Calculated properties

At the r²SCAN level, orthorhombic RuB<sub>2</sub> shows a mean atomic volume of 9.0 Å^3/atom. Experimentally, it has a volume of 8.97 Å³/atom (diffraction).
At the PBE+D3(BJ) level, TaNbS<sub>2</sub>Te<sub>2</sub> in P-6m2 shows a mean atomic volume of 21.6 Å^3/atom.
According to PET-MAD-S 1.6 (machine-learned potential), W3MoO12 in I4mm has a mean atomic volume of 14.0 Å^3/atom.
At the PBE level, Pb<sub>2</sub>ZrNbO<sub>6</sub> in P4/mmm shows a mean atomic volume of 14.2 Å^3/atom.
According to PET-MAD-S 1.6 (machine-learned potential), In2GaAl3N6 in P3m1 (at 2.5 GPa) has a mean atomic volume of 12.1 Å^3/atom.
According to PBE, Ga3AlN4 in R-3m has a mean atomic volume of 9.4 Å^3/atom.
According to PBEsol, Au<sub>2</sub>CuSn<sub>3</sub> in R-3c (pressurized to 4.5 GPa) has a mean atomic volume of 20.3 Å^3/atom.
According to PBEsol, NiIn<sub>4</sub>AuSn<sub>4</sub> in C2 has a mean atomic volume of 23.0 Å^3/atom.
At the rev-vdW-DF2 level, Sn<sub>2</sub>Ge<sub>3</sub>Se<sub>5</sub> in C2/m ((001) plane strained biaxially by -1%) shows a mean atomic volume of 25.0 Å^3/atom.
At the LDA level, zinc-blende SiGe in F-43m shows a mean atomic volume of 20.9 Å^3/atom.
At the PET-OMat-S (machine-learned potential) level, MoSiC2 in P3m1 (-1.5% biaxial strain in the (0001) plane) shows a mean atomic volume of 11.3 Å^3/atom.
According to r²SCAN, MoAs in P6<sub>3</sub>/mmc has a mean atomic volume of 16.2 Å^3/atom.